Calculated properties

We ran DFT-PBEsol on CuCd2GaSe4 in I-4 (-3.6% biaxial strain in the (110) plane, other dimensions held) (remark: without LO-TO splitting) and found that its top zone-centre optical mode is 270 cm⁻¹.
We ran PET-OMat-S (machine-learned potential) on Al2NP in P3m1 (+1.6% (11-20) biaxial strain) and found that its lowest optical phonon frequency at Γ (imaginary shown as negative) is 154.0 cm⁻¹.
When SnMgPb2S4 in Pmm2 (in the Pb2CdSnS4 lattice) is calculated with DFT-HSE06, the calculated band-gap energy is 0.17 eV.
When manganese thiochromite (MnCr2S4) in P-1 (in the MnCr2Se4 lattice) is calculated with DFT-PBEsol, the calculated band-gap energy is 0.62 eV.
When CoKTe2 in R3m is calculated with DFT (LDA), the volume per atom is 25.0 Å³ per atom.
We ran PET-MAD-S 1.6 (machine-learned potential) on TlInCl2F4 in C2/m and found that its volume per atom is 17.8 Å³ per atom.
We ran PET-MAD-S 1.6+D3(BJ) (machine-learned potential) on zinc-blende mercury selenide and found that its volume per atom is 29.3 Å³ per atom. When it is measured, the volume is 28.07 Å³/atom (diffraction).
We ran DFT-HSE06 on ordered InP0.2Sb0.8 in I-4 and found that its formation energy from the elements is -0.23 eV per atom.